DFT results

Compound, Symmetry, System, Functional, Remark, Result, expt.
SiC, I-4m2, +1% biaxial strain in the (001) plane, Tersoff (force field), -, volume 10.8 Å³ per atom, "unstrained SiC (24-layer polytype, R3m): volume = 10.37 Å³/atom (diffraction)"
hexagonal SnTiRu, P6₃mc, on the lattice of CuTiSn, PBEsol, -, density of states within about 0.2 eV of the Fermi level 0.841 states/eV per atom, -
SiSn, Imm2, -1.2% biaxial strain in the (001) plane, HSE06, -, calculated smallest direct gap 0.260 eV, -
monoclinic Cd₅S₄Se, Cm, -, PBEsol, -, mean electron effective mass 0.10 electron masses, -
trigonal Al₂AsSb, P3m1, -, PBE, doubtful, volume 26.8 Å³ per atom, -
SnCdO2, Cm, on the lattice of SnZnO2, LDA, -, calculated smallest direct gap 1.502 eV, -
Hf3ScTi4Si8, Pm, "+2.4% biaxial strain in the (001) plane, other dimensions held", r²SCAN, -, calculated band gap 0.00 eV, -
orthorhombic Bi₂AlIn, Pmmm, -, PBE, -, density 8.143 g/cm³; mean distance to the nearest neighbour 3.085 Å; lattice constant a 3.386 Å; lattice constant b 5.464 Å; lattice constant c 6.169 Å; mean distance from the Bi site to its 8 nearest neighbours 3.225 Å, -
hexagonal MoTaN₂, P6̄, +3% uniaxial strain along [11-20], PET-OMat-S (machine-learned potential), -, volume 11.3 Å³ per atom, -
monoclinic Sn₂InCu₃Ag₂, Pm, "+2% uniaxial strain along [010], other dimensions held", PBE, -, mean distance to the nearest neighbour 2.718 Å; shortest distance from Sn to its first shell of neighbours 2.751 Å; longest distance from Sn to its first shell of neighbours 3.099 Å, -
monoclinic Al₂GaInSc₂N₆, C2, at 8 GPa, PBEsol, -, volume 9.9 Å³ per atom, -
trigonal Al₂Ga₄N₃P₃, P3m1, -, PBEsol, doubtful, elastic constant C44 49.05 GPa; Poisson's ratio (Hill average) 0.275; Vickers hardness (empirical estimate) 9.161 GPa; longitudinal speed of sound in a polycrystal 6.803 km/s; transverse speed of sound in a polycrystal 3.792 km/s; elastic Debye temperature 505.9 K, -
beta-Sn₃N₄, -, +2% uniaxial strain along [0001], CHGNet 0.3.0 (machine-learned potential), -, "energy relative to the unstrained cell 1.597 meV/atom; uniaxial stress, positive in tension 1.278 GPa", -
carobbiite (KF), -, -, r²SCAN, doubtful, hole mass (harmonic mean over directions) 2.893 m_e, -
hexagonal MoWS₄, P6̄m2, -, HSE06@PBE, -, calculated smallest direct gap 2.075 eV, "MoWS4 (alloy, P63/mmc): smallest direct gap = 1.85 eV (photoluminescence)"
orthorhombic Ca₃AsSb, Pmm2, +2% biaxial strain in the (001) plane, PBE, -, lattice constant a 4.889 Å; lattice constant b 5.393 Å; lattice constant c 7.147 Å; density 2.793 g/cm³; mean distance to the nearest neighbour 3.032 Å; shortest distance from As to its first shell of neighbours 2.979 Å, -
GeSi4C5, R3m, -, PBEsol, -, volume 11.0 Å³ per atom, -
NbCuCoAg, Pmmm, -, MACE-MPA-0 (machine-learned potential), -, volume 14.7 Å³ per atom, -
trigonal InScN₂, P3̄m1, -2.4% uniaxial strain along [0001], PBE, without LO-TO splitting, highest zone-center phonon frequency 613 cm⁻¹, -
tetragonal In₅P₄As, I4̄, -, PET-OMat-S+D3(BJ) (machine-learned potential), -, shear modulus (Hill average) 29.64 GPa; Young's modulus (Hill average) 76.64 GPa; elastic constant C11 94.23 GPa; elastic constant C12 41.21 GPa; elastic constant C13 49.27 GPa; elastic constant C33 86.98 GPa, -
trigonal TiSi₂NbC₄, P3m1, -1.6% biaxial strain in the (0001) plane, PBEsol, -, lattice constant a 3.128 Å; lattice constant c 10.94 Å; density 4.389 g/cm³; mean distance to the nearest neighbour 1.926 Å; shortest distance from Nb to its first shell of neighbours 2.035 Å; longest distance from Nb to its first shell of neighbours 2.136 Å, -
C15 Pd₂Ca, Fd3̄m, -, r²SCAN, -, lowest optical phonon at the zone centre (negative if imaginary) 67.43 cm⁻¹, -
MnTe, P63/mmc, -, LDA, doubtful, density of states within about 0.2 eV of the Fermi level 0.245 states/eV per atom, -
YScTa2O8, P2, -0.75% uniaxial strain along [100], LDA, doubtful, hole mass (harmonic mean over directions) 2.086 m_e, -
trigonal NbTiBa₂Se₆, P3̄m1, -, PET-OMAD-S (machine-learned potential), -, formation energy -1.43 eV per atom, -
MgO, -, -, PBEsol, -, volume 9.3 Å³ per atom, "volume = 9.34 Å³/atom (296 K, diffraction)"
monoclinic Sn₂CuAg₅, Pm, -, PET-MAD-S 1.6 (machine-learned potential), -, volume 18.1 Å³ per atom, -
orthorhombic GaLaO₃, Imma, +1.5% biaxial strain in the (010) plane, r²SCAN+D4, -, volume 11.9 Å³ per atom, unstrained GaLaO3 (Pnma): volume = 11.78 Å³/atom (diffraction)
rhombohedral AuSbSSe, R3m, -, PBE+D4, doubtful: it includes the strain energy of another functional's geometry, formation energy 0.08 eV per atom, -
monoclinic TiZrH₂, Pm, -0.75% biaxial strain in the (001) plane, PBEsol, -, density of states within about 0.4 eV of the Fermi level 0.632 states/eV per atom, -
SnAsF, F-43m, at 1.5 GPa, PET-OMat-S (machine-learned potential), -, volume 19.6 Å³ per atom, -
rhombohedral LiCsClBr, R3m, -, PBE, doubtful, lowest optical phonon at the zone centre (negative if imaginary) -76.56 cm⁻¹, -